DFT results

## cubic magnesium palladium arsenide Mg3Pd3As4 [No. 215], on the lattice of Mg3Cu3As4
PBEsol results
mean density of states in a window of roughly ±0.2 eV centred on E_F: 0.493 states/eV per atom

## tetragonal ZrOS [No. 129]
PBEsol results
hole effective mass (harmonic mean over directions): 0.454 m0

## cubic intermetallic IrAl [No. 221], on the lattice of NiAl
r2SCAN results
remark: without LO-TO splitting
highest phonon wavenumber at q = 0 (without LO–TO splitting): 392 cm^-1

## tetragonal GeZnO2 [No. 115]
PBE results
density ρ: 4.875 g/cm3
average nearest-neighbour interatomic distance: 2.070 Å
cell length a: 3.439 Å
c-axis length: 4.897 Å
average of the 4 shortest interatomic distances from the Ge site: 2.203 Å

## α-quartz SiO2 [P3221], +2% uniaxial strain along [0001]
WC results
computed minimum direct band gap: 5.966 eV
measured: unstrained SiO2 (P42/mnm): optical gap 8.75 eV (single crystal, 290 K, optical absorption threshold)

## tetragonal rubidium potassium copper oxide Rb3K3Cu2O2 [No. 115]
PBE+U results
remark: doubtful: the gap is so narrow that the bands may be inverted
electron effective mass m*: 0.33 m0

## cubic In3BP4 [No. 215]
PBEsol results
volume: 21.2 Å3/atom

## Li6SiWO8 [Pm]
PET-OMAD-S (machine-learned potential) results
volume: 10.5 Å3/atom